With EAM (force field), we obtain for CoNi$_2$Pd [C2/m] a frequency of the lowest Γ-point optical mode (negative values denote imaginary frequencies) of 115.0 cm-1. With PBEsol, we obtain for the (11-20) surface of B2NP [R3m] (8.7 Å film) an EA of 4.7 eV. Calculations on SbTh (001) [Fm$\bar{3}$m] (18.9 Å film) with PBEsol yield a work function of 3.5 eV. Calculations on Cd8Se3STe4 [P3m1] with Stillinger-Weber (force field) yield an elastic constant C$_{44}$ of 23.24 GPa, a maximum phonon frequency at Γ (simulation cell) of 331.7 cm-1, a mixing enthalpy with respect to P3m1 Cd$_2$STe and P3m1 Cd$_2$SeTe of 0.094 meV per atom, a ν$_{VRH}$ of 0.279, a polycrystalline longitudinal sound velocity of 3.753 km/s and a v$_t$ (polycrystal) of 2.078 km/s. With PBEsol, we obtain for the (11-20) surface of In2NP [P3m1] (3.8 Å film) an IP of 5.4 eV. Calculations on orthorhombic CoTe$_2$ (010) [Pnnm] (6.3 Å film) with PBEsol yield a work function of 4.9 eV. Calculations on AsB$_2$Co$_4$PW$_4$ [Pm] with MACE-MPA-0 (machine-learned potential) yield a shear modulus (VRH average) of 123.5 GPa, an aggregate Young's modulus Y (VRH) of 328.0 GPa, a maximum phonon frequency at Γ (simulation cell) of 521.7 cm-1, a mixing enthalpy with respect to Pmn21 W$_2$Co$_2$BP and Pmn21 W$_2$Co$_2$BAs of 0.174 meV per atom, a ν$_{VRH}$ of 0.328 and a polycrystalline longitudinal sound velocity of 6.007 km/s. With HSE06@PBE, we obtain for wurtzite OZn (10$\bar{1}$0) (8.4 Å film) an IP of 7.3 eV. In experiments on it, the ionisation energy is 7.82 eV ((10-10) face). With PET-MAD-S 1.6 (machine-learned potential), we obtain for Cd$_3$HgSeTe$_3$ [R3m] a shear modulus (VRH average) of 12.43 GPa, an aggregate Young's modulus Y (VRH) of 33.79 GPa, an elastic constant C$_{11}$ of 60.73 GPa, an elastic constant C$_{12}$ of 31.55 GPa, an elastic constant C$_{13}$ of 27.03 GPa and an elastic constant C$_{33}$ of 67.00 GPa. With MACE-MPA-0 (machine-learned potential), we obtain for the (100) surface of Fe4Ni [C2/m] (5.7 Å film) a surface energy γ of 2.7 J/m². With LDA+SOC, we obtain for a sheet of Bi2S3 [R-3m] (2 layers) a theoretical minimum direct energy gap of 0.332 eV. In experiments on Bi2S3 (Pnma), the smallest direct gap is 1.7 eV (electrodeposited film). With PBE, we obtain for GaN$_2$Sc [P3m1] a theoretical electronic band gap of 2.0 eV. Calculations on a (010)-oriented film of MgO$_2$Zn (about 11 Å thick ({10-10} on the underlying hexagonal axes)) with optB88-vdW yield an EA of 3.7 eV. Calculations on ClHg$_2$P$_3$ (001) [C2/c] (11.2 Å film) with PBE0@PBE yield a theoretical electronic band gap of 1.1 eV. With PBE+D3(BJ), we obtain for a freestanding sheet of Bi$_3$Se$_4$ [R$\bar{3}$m] (1 layer) a mean NN distance of 2.903 Å, a vertical height h between the lowest and highest atoms of 10.06 Å and a lattice parameter a of 4.287 Å. Calculations on the point defect S$_{Cl}$ in Ba$_2$ClP [R$\bar{3}$m] (1 in 7) with PBE0 (remark: doubtful) yield a theoretical max. energy gap near E$_F$ of 1.671 eV. With r2SCAN, we obtain for GeO$_4$Si (001) [P2/c] (4.7 Å film) (remark: doubtful: it includes the strain energy of another functional's geometry) a surface energy γ of 0.8 J/m². With LDA, we obtain for Ir$_2$NiRuSi$_8$ [Cmmm] a N(E) within ~0.4 eV of E$_F$ of 0.355 states/eV per atom. Calculations on the (010) surface of Pt2GeSi [P21/m] (7.3 Å film) with PBE yield a work function of 4.7 eV. Calculations on AgMg2GaSe4 [Pmn21] with mBJ yield a CBM effective mass of 0.25 mₑ. Calculations on the point defect Vac$_{Ge}^{0}$ in GeO [P4/nmm] (32-atom cell, Ge-rich) with r2SCAN (remark: doubtful: it includes the strain energy of another functional's geometry) yield an E$_f$ of 1.1 eV. Calculations on AlAs$_5$Ga$_2$In$_2$ [R3m] with SevenNet-0 (machine-learned potential) yield an elastic constant C$_{44}$ of 18.23 GPa. Calculations on t-O$_2$Zr (100) (7.2 Å film) with HSE06@PBE yield an EA of 1.7 eV. Measurements on O2Zr (phase not stated) find an electron affinity of 2.07 eV. With LDA, we obtain for alpha-Ge a ν$_{VRH}$ of 0.218, a polycrystalline longitudinal sound velocity of 4.995 km/s, a v$_t$ (polycrystal) of 2.999 km/s and a Θ$_D$ (elastic) of 348.4 K. In experiments on it, the Poisson's ratio is 0.27 (diamond, 300 K), the longitudinal speed of sound is 5.18 km/s (293 K), the transverse speed of sound is 3.2 km/s (cubic) and the Debye temperature is 366 K (cubic, 300 K).